Computed values

Within vdW-DF-cx, cobalt triphosphide skutterudite is found to have an effective isotropic shear modulus μ of 122 GPa, a tensile modulus (isotropic) of 291 GPa, an isotropic transverse contraction ratio of 0.197, an elastic stiffness coefficient c11 of 337 GPa, an elastic stiffness coefficient c12 of 72.2 GPa and an elastic stiffness coefficient c13 of 72.2 GPa.
As measured, Mg2SiO4 (Pnma) has a shear modulus of 81 GPa (forsterite), a Young's modulus of 201.39 GPa (forsterite) and a Poisson's ratio of 0.24 (forsterite). forsterite (magnesium orthosilicate) was studied in rVV10, where its effective isotropic shear modulus μ equals 76.0 GPa, its tensile modulus (isotropic) equals 189 GPa, its isotropic transverse contraction ratio equals 0.243, its elastic stiffness coefficient c11 equals 190 GPa, its elastic stiffness coefficient c12 equals 69.4 GPa and its elastic stiffness coefficient c13 equals 64.6 GPa.
As measured, Mg (P63/mmc) has a shear modulus of 17.3 GPa (single crystal, Hill average of measured single-crystal constants), a Young's modulus of 44.1 GPa (293 K, 99+% purity), a Poisson's ratio of 0.28 (hcp, 298 K), a C11 of 59.74 GPa (single crystal, 298 K, adiabatic, ultrasonic pulse), a C12 of 26.2 GPa (hcp, single crystal, 298 K) and a C13 of 21.44 GPa (single crystal, 298 K). hcp magnesium was studied in HSE06+D3, where its effective isotropic shear modulus μ equals 25.1 GPa, its tensile modulus (isotropic) equals 63.0 GPa, its isotropic transverse contraction ratio equals 0.254, its elastic stiffness coefficient c11 equals 72.9 GPa, its elastic stiffness coefficient c12 equals 29.7 GPa and its elastic stiffness coefficient c13 equals 23.2 GPa.
monoclinic magnesium tungstate was studied in PBE+D3, where its effective isotropic shear modulus μ equals 63.4 GPa, its tensile modulus (isotropic) equals 166 GPa, its isotropic transverse contraction ratio equals 0.305, its elastic stiffness coefficient c11 equals 219 GPa, its elastic stiffness coefficient c12 equals 97.1 GPa and its elastic stiffness coefficient c13 equals 97.8 GPa.
Within revTPSS, zincochromite (zinc chromite) is found to have an effective isotropic shear modulus μ of 61.2 GPa, a tensile modulus (isotropic) of 166 GPa, an isotropic transverse contraction ratio of 0.355, an elastic stiffness coefficient c11 of 256 GPa, an elastic stiffness coefficient c12 of 158 GPa and an elastic stiffness coefficient c13 of 158 GPa.
Measurements on RbCl (Fm-3m) find a shear modulus of 7.61 GPa (rock salt, 298 K, Hill average from single-crystal stiffnesses, ultrasonic pulse), a Young's modulus of 19.73 GPa (NaCl structure, polycrystal, 298 K, Voigt-Reuss-Hill average of single-crystal constants, from single-crystal elastic constants), a Poisson's ratio of 0.297 (isotropic average of measured elastic constants), a C11 of 36.09 GPa (single crystal, 304 K) and a C12 of 6 GPa (rocksalt). Within revTPSS, rock-salt rubidium chloride is found to have an effective isotropic shear modulus μ of 7.56 GPa, a tensile modulus (isotropic) of 19.2 GPa, an isotropic transverse contraction ratio of 0.269, an elastic stiffness coefficient c11 of 31.5 GPa, an elastic stiffness coefficient c12 of 5.1 GPa and an elastic stiffness coefficient c13 of 5.1 GPa.
MnB4 (manganese tetraboride) (P21/c) was studied in HSE06+D3, where its effective isotropic shear modulus μ equals 292 GPa, its tensile modulus (isotropic) equals 664 GPa, its isotropic transverse contraction ratio equals 0.136, its elastic stiffness coefficient c11 equals 611 GPa, its elastic stiffness coefficient c12 equals 84.7 GPa and its elastic stiffness coefficient c13 equals 121 GPa.
Measurements on KPb2Cl5 (P21/c) find a shear modulus of 11.1 GPa (monoclinic, G55 component) and a Young's modulus of 29.9 GPa (single crystal, E1, along axis 1, approximate). KPb2Cl5 (potassium lead chloride) (P21/c) was studied in AM05 (remark: it relaxed far from the starting structure), where its effective isotropic shear modulus μ equals 9.77 GPa, its tensile modulus (isotropic) equals 24.7 GPa, its isotropic transverse contraction ratio equals 0.264, its elastic stiffness coefficient c11 equals 35.9 GPa, its elastic stiffness coefficient c12 equals 10.8 GPa and its elastic stiffness coefficient c13 equals 15.4 GPa.
NaCl-type strontium selenide was studied in r2SCAN+D3, where its effective isotropic shear modulus μ equals 31.1 GPa, its tensile modulus (isotropic) equals 76.3 GPa, its isotropic transverse contraction ratio equals 0.228, its elastic stiffness coefficient c11 equals 111 GPa, its elastic stiffness coefficient c12 equals 14.7 GPa and its elastic stiffness coefficient c13 equals 14.7 GPa.
Within revPBE+D3, Pb3Bi2S6 (Cmcm) is found to have an effective isotropic shear modulus μ of 22.7 GPa, a tensile modulus (isotropic) of 59.9 GPa, an isotropic transverse contraction ratio of 0.317, an elastic stiffness coefficient c11 of 95.6 GPa, an elastic stiffness coefficient c12 of 42.2 GPa and an elastic stiffness coefficient c13 of 32.8 GPa.
Experimentally, Mg3Al2Si3O12 (Ia-3d) has a shear modulus of 89 GPa (pyrope, garnet, single crystal, 298 K), a Poisson's ratio of 0.27 (pyrope, 298 K), a C11 of 296.2 GPa (garnet, Brillouin scattering) and a C12 of 111 GPa (pyrope, single crystal, 298 K, adiabatic). Mg3Al2Si3O12 garnet was studied in PBE+D3, where its effective isotropic shear modulus μ equals 88.8 GPa, its tensile modulus (isotropic) equals 226 GPa, its isotropic transverse contraction ratio equals 0.273, its elastic stiffness coefficient c11 equals 285 GPa, its elastic stiffness coefficient c12 equals 106 GPa and its elastic stiffness coefficient c13 equals 106 GPa.
In experiments on Mo2N (fcc, Fm-3m), the Young's modulus is 401 GPa (film, nanoindentation). tetragonal dimolybdenum nitride was studied in AM05, where its effective isotropic shear modulus μ equals 117 GPa, its tensile modulus (isotropic) equals 314 GPa, its isotropic transverse contraction ratio equals 0.338, its elastic stiffness coefficient c11 equals 609 GPa, its elastic stiffness coefficient c12 equals 160 GPa and its elastic stiffness coefficient c13 equals 239 GPa.
Bi2Ga4O9 (Pbam) was studied in hybrid DFT (HSE06), where its effective isotropic shear modulus μ equals 57.6 GPa, its tensile modulus (isotropic) equals 145 GPa, its isotropic transverse contraction ratio equals 0.259, its elastic stiffness coefficient c11 equals 144 GPa, its elastic stiffness coefficient c12 equals 71.7 GPa and its elastic stiffness coefficient c13 equals 56.9 GPa.
In the lab, Nb3Sn (Pm-3n) shows a Young's modulus of 130 GPa (A15, polycrystal, 300 K, reacted layer, about 1-2 at.% Cu, slightly Sn-poor, vibrating reed), a C11 of 253.8 GPa (single crystal, 300 K, 24.5 at.% Sn, ultrasonic) and a C12 of 112.4 GPa (single crystal, 300 K, ultrasonic velocity). Within vdW-DF-cx, A15 niobium-tin (Pm-3n) is found to have an effective isotropic shear modulus μ of 36.5 GPa, a tensile modulus (isotropic) of 102 GPa, an isotropic transverse contraction ratio of 0.404, an elastic stiffness coefficient c11 of 237 GPa, an elastic stiffness coefficient c12 of 147 GPa and an elastic stiffness coefficient c13 of 147 GPa.
Within PBE0, Tb3Fe5O12 (Ia-3d) is found to have an effective isotropic shear modulus μ of 79.8 GPa, a tensile modulus (isotropic) of 207 GPa, an isotropic transverse contraction ratio of 0.295, an elastic stiffness coefficient c11 of 276 GPa, an elastic stiffness coefficient c12 of 114 GPa and an elastic stiffness coefficient c13 of 114 GPa.
Measurements on Ti2CS (P63/mmc) find a shear modulus of 129 GPa (polycrystal, sound velocity), a Young's modulus of 291 GPa (polycrystal, sound velocity) and a Poisson's ratio of 0.16 (ultrasonic pulse-echo sound velocities). Within DFT (PBE), Ti2CS MAX phase is found to have an effective isotropic shear modulus μ of 133 GPa, a tensile modulus (isotropic) of 321 GPa, an isotropic transverse contraction ratio of 0.203, an elastic stiffness coefficient c11 of 332 GPa, an elastic stiffness coefficient c12 of 96.7 GPa and an elastic stiffness coefficient c13 of 102 GPa.
As measured, NbC (Fm-3m) has a shear modulus of 188 GPa (B1, 300 K), a Young's modulus of 429 GPa (polycrystal, 300 K, nanoindentation), a Poisson's ratio of 0.22 (experiment of Brown et al. 1966), a C11 of 620 GPa (rock salt, single crystal) and a C12 of 200 GPa (rock salt, single crystal). Within r2SCAN+D4, rock-salt NbC (Fm-3m) is found to have an effective isotropic shear modulus μ of 218 GPa, a tensile modulus (isotropic) of 532 GPa, an isotropic transverse contraction ratio of 0.220, an elastic stiffness coefficient c11 of 691 GPa, an elastic stiffness coefficient c12 of 129 GPa and an elastic stiffness coefficient c13 of 129 GPa.
CuSe3Br (Pmna) was studied in revPBE+D3, where its effective isotropic shear modulus μ equals 18.1 GPa, its tensile modulus (isotropic) equals 45.1 GPa, its isotropic transverse contraction ratio equals 0.249, its elastic stiffness coefficient c11 equals 78.1 GPa, its elastic stiffness coefficient c12 equals 12.6 GPa and its elastic stiffness coefficient c13 equals 27.2 GPa.
When SrF2 (Fm-3m) is measured, the shear modulus is 34.6 GPa (fluorite, 300 K, Hill average of single-crystal constants, ultrasonic pulse), the Young's modulus is 88 GPa (298 K), the Poisson's ratio is 0.287 (300 K, Hill average of single-crystal elastic constants), the C11 is 125 GPa (single crystal, 298 K, adiabatic) and the C12 is 43.05 GPa (fluorite, single crystal, 300 K, ultrasonic). Within optB88-vdW, cubic strontium fluoride (Fm-3m) is found to have an effective isotropic shear modulus μ of 33.7 GPa, a tensile modulus (isotropic) of 87.3 GPa, an isotropic transverse contraction ratio of 0.294, an elastic stiffness coefficient c11 of 122 GPa, an elastic stiffness coefficient c12 of 45.1 GPa and an elastic stiffness coefficient c13 of 45.1 GPa.
Within PBE0, tetragonal CsPb2Br5 (I4/mcm) is found to have an effective isotropic shear modulus μ of 7.35 GPa, a tensile modulus (isotropic) of 18.3 GPa, an isotropic transverse contraction ratio of 0.245, an elastic stiffness coefficient c11 of 26.6 GPa, an elastic stiffness coefficient c12 of 15.7 GPa and an elastic stiffness coefficient c13 of 5.6 GPa.
Within optB86b-vdW, α-Sr3(PO4)2 (R-3m) is found to have an effective isotropic shear modulus μ of 49.7 GPa, a tensile modulus (isotropic) of 127 GPa, an isotropic transverse contraction ratio of 0.278, an elastic stiffness coefficient c11 of 157 GPa, an elastic stiffness coefficient c12 of 63.1 GPa and an elastic stiffness coefficient c13 of 54.6 GPa.
In experiments on BaSnO3 (Pm-3m), the shear modulus is 99.9 GPa (polycrystal, 95% dense, ultrasonic pulse-echo), the Young's modulus is 244 GPa (cubic, ceramic) and the Poisson's ratio is 0.221 (polycrystal, 95% dense, ultrasonic pulse-echo). Within optB88-vdW, cubic barium stannate is found to have an effective isotropic shear modulus μ of 94.0 GPa, a tensile modulus (isotropic) of 231 GPa, an isotropic transverse contraction ratio of 0.229, an elastic stiffness coefficient c11 of 266 GPa, an elastic stiffness coefficient c12 of 79.6 GPa and an elastic stiffness coefficient c13 of 79.6 GPa.
body-centered orthorhombic beryllium hydride was studied in OFR2, where its effective isotropic shear modulus μ equals 26.3 GPa, its tensile modulus (isotropic) equals 59.8 GPa, its isotropic transverse contraction ratio equals 0.136, its elastic stiffness coefficient c11 equals 53.2 GPa, its elastic stiffness coefficient c12 equals 2.8 GPa and its elastic stiffness coefficient c13 equals 3.3 GPa.
O'3-sodium nickel oxide was studied in RPBE, where its effective isotropic shear modulus μ equals 57.3 GPa, its tensile modulus (isotropic) equals 142 GPa, its isotropic transverse contraction ratio equals 0.241, its elastic stiffness coefficient c11 equals 118 GPa, its elastic stiffness coefficient c12 equals 70.3 GPa and its elastic stiffness coefficient c13 equals 40.8 GPa.